Calculated properties

InGa5PBi5 in P3m1, No. 156 by r²SCAN -> formation energy from the elements -0.01 eV atom⁻¹
MoIr in P-6m2, No. 187 by r²SCAN -> softest optical mode frequency at q = 0 (negative if unstable) 158.9 1/cm, phonon resistivity ρph perpendicular to c at room temperature 10.48 uOhm cm, c-axis electron-phonon resistivity at room temperature 11.17 uOhm cm, λe-ph 0.524, 300 K electron mean free path 6.263 nm
NbWNiAl3 in R3m, No. 160 by optB88-vdW -> V/N 14.6 Å3/atom
Ag2AuCu in P4/mmm, No. 123 by MACE-MPA-0 (machine-learned potential) -> shear modulus (VRH average) 27.91 GPa, isotropic Young's modulus in the Voigt–Reuss–Hill (VRH) scheme 76.70 GPa, elastic stiffness constant C11 148.3 GPa, elastic stiffness constant C12 67.09 GPa, elastic stiffness constant C13 92.92 GPa, elastic stiffness constant C33 112.7 GPa
SrPbCl4 in P4/mmm by HSE -> calculated bandgap 4.31 eV
Ca2AgIn in P4/mmm, No. 123 by PET-MAD-S 1.6 (machine-learned potential) -> formation energy from the elements -0.43 eV atom⁻¹
rock-salt CdS in Fm-3m, No. 225, +1.5% uniaxial strain along [001] by vdW-DF-C09 -> energy relative to the unstrained structure 1.879 meV atom⁻¹, uniaxial stress (+ tensile, − compressive) 1.922 GPa
Pb4Zn2Se3Te3 in Cm, No. 8 by AM05 -> calculated bandgap 0.46 eV
Ruddlesden-Popper Ba2ZrO4 in I4/mmm by r²SCAN -> V/N 16.9 Å3/atom; vs experiment: volume = 17.16 Å³/atom (diffraction)
Hf5Mo in Cmmm, No. 65 by HSE -> softest optical mode frequency at q = 0 (negative if unstable) 57.58 1/cm
Co2Fe3 in C2/m by HSE -> average DOS within approximately ±0.2 eV of the Fermi level 0.257 states/eV per atom, spin polarization near the Fermi level -6.90 %, largest atomic spin magnetic moment 3.123 μ_B
CuAl2-type FeGe2, at 3 GPa by rMGGAC -> magnetization M 0.56 μB per atom